First-principles data

compound, space group, functional, remark, result, experiment
ZnHg3Se4, P-43m, DFT-HSE06, -, calculated VBM–CBM gap 0.39 eV, -
YCuSeTe, R-3m, MACE-MPA-0 (machine-learned potential), doubtful: it relaxed to a cell whose proportions differ from the given one's by over 8%, mean atomic volume 31.9 Å^3/atom, -
Al3NiW2, R-3m, DFT (LDA), -, mean atomic volume 13.3 Å^3/atom, -
AlMoTi2, Ama2, DFT-r2SCAN, -, density of states N(E) averaged over approximately EF ± 0.2 eV 1.279 states/eV per atom, -
NbFr2SeI3Cl2, Cm, DFT-r2SCAN, -, electron band mass 1.38 m_e, -
In2Ag, Fm-3m, rSCAN, -, mean atomic volume 24.0 Å^3/atom, In2Ag (I4/mcm): volume 22.17 Å³/atom (diffraction)
IBrCl2, P-1, DD-r2SCANH, -, calculated VBM–CBM gap 3.68 eV, -
K3TeO3F3, R3, DFT-r2SCAN, doubtful: two programs disagree under PBEsol, lattice parameter c 15.06 angstrom, -